We ran r²SCAN+U on Ba6Mn5O16 [Cmce] (remark: without LO-TO splitting) and found that its highest phonon wavenumber at q = 0 (without LO–TO splitting) is 748 cm⁻¹. When stannite Cu2CdSiTe4 [I-42m] is calculated with r²SCAN+rVV10 (remark: without LO-TO splitting), the highest phonon wavenumber at q = 0 (without LO–TO splitting) is 356 cm⁻¹. We ran r2SCAN meta-GGA on IrIn3 [Pnma] (remark: without LO-TO splitting) and found that its highest phonon wavenumber at q = 0 (without LO–TO splitting) is 200 cm⁻¹. When Gd3AlO [Pm-3m] is calculated with r2SCAN meta-GGA (remark: without LO-TO splitting), the highest phonon wavenumber at q = 0 (without LO–TO splitting) is 396 cm⁻¹. When MgMnO2 [R-3m] is calculated with r²SCAN+U (remark: without LO-TO splitting), the highest phonon wavenumber at q = 0 (without LO–TO splitting) is 545 cm⁻¹. We ran r2SCAN meta-GGA on ordered Ge0.4375Si0.5625 [Pm] (remark: without LO-TO splitting) and found that its highest phonon wavenumber at q = 0 (without LO–TO splitting) is 491 cm⁻¹. We ran r2SCAN meta-GGA on CuMgO2 [I41/amd] (remark: without LO-TO splitting) and found that its highest phonon wavenumber at q = 0 (without LO–TO splitting) is 607 cm⁻¹. We ran r2SCAN meta-GGA on NaLa(CO3)2 [Pmc21] (remark: without LO-TO splitting) and found that its highest phonon wavenumber at q = 0 (without LO–TO splitting) is 1505 cm⁻¹. When orthorhombic chromium vanadate [Cmcm] is calculated with r²SCAN+U (remark: without LO-TO splitting), the highest phonon wavenumber at q = 0 (without LO–TO splitting) is 944 cm⁻¹. Experimentally, it has a highest zone-centre phonon of 930 cm⁻¹ (powder, Raman spectroscopy). We ran r²SCAN+rVV10 on SiSeS [Ima2] (remark: without LO-TO splitting) and found that its highest phonon wavenumber at q = 0 (without LO–TO splitting) is 589 cm⁻¹. We ran r²SCAN+rVV10 on GdFe(CN)6·4H2O [Cmcm] (remark: without LO-TO splitting) and found that its highest phonon wavenumber at q = 0 (without LO–TO splitting) is 3750 cm⁻¹. We ran r2SCAN meta-GGA on K2UGeO6 [P42/m] (remark: without LO-TO splitting) and found that its highest phonon wavenumber at q = 0 (without LO–TO splitting) is 841 cm⁻¹. We ran r2SCAN meta-GGA on La2SiO4(CN2) [P21/c] (remark: without LO-TO splitting) and found that its highest phonon wavenumber at q = 0 (without LO–TO splitting) is 2067 cm⁻¹. When LaZnAsO [R-3m] is calculated with r2SCAN meta-GGA (remark: without LO-TO splitting), the highest phonon wavenumber at q = 0 (without LO–TO splitting) is 408 cm⁻¹. We ran r2SCAN meta-GGA on D1a WNi4 (remark: without LO-TO splitting) and found that its highest phonon wavenumber at q = 0 (without LO–TO splitting) is 270 cm⁻¹. We ran r²SCAN+U on CaCoAs2O7 [P21/c] (remark: without LO-TO splitting) and found that its highest phonon wavenumber at q = 0 (without LO–TO splitting) is 930 cm⁻¹. When strontianite (SrCO3) [Pnma] is calculated with r2SCAN meta-GGA (remark: without LO-TO splitting), the highest phonon wavenumber at q = 0 (without LO–TO splitting) is 1558 cm⁻¹. Measurements on it find a highest zone-centre phonon of 1546 cm⁻¹ (298 K, Raman spectroscopy). We ran r2SCAN meta-GGA on PdF3 [R-3c] (remark: has imaginary modes; without LO-TO splitting) and found that its highest phonon wavenumber at q = 0 (without LO–TO splitting) is 519 cm⁻¹. We ran r²SCAN+U on Al2VO5 [Cmcm] (remark: without LO-TO splitting) and found that its highest phonon wavenumber at q = 0 (without LO–TO splitting) is 912 cm⁻¹. When BaSnN2 [I-42d] is calculated with r2SCAN meta-GGA (remark: without LO-TO splitting), the highest phonon wavenumber at q = 0 (without LO–TO splitting) is 681 cm⁻¹. When YAl3C3 [P63/mmc] is calculated with r2SCAN meta-GGA (remark: has imaginary modes; without LO-TO splitting), the highest phonon wavenumber at q = 0 (without LO–TO splitting) is 852 cm⁻¹. We ran r2SCAN meta-GGA on ordered In0.25Ga0.75N [Cm] (remark: without LO-TO splitting) and found that its highest phonon wavenumber at q = 0 (without LO–TO splitting) is 683 cm⁻¹. We ran r²SCAN+U on NaNiH3 [Pm-3m] (remark: without LO-TO splitting) and found that its highest phonon wavenumber at q = 0 (without LO–TO splitting) is 1427 cm⁻¹. When AgGaGeSe4 [I-4] is calculated with r²SCAN+rVV10 (remark: without LO-TO splitting), the highest phonon wavenumber at q = 0 (without LO–TO splitting) is 280 cm⁻¹.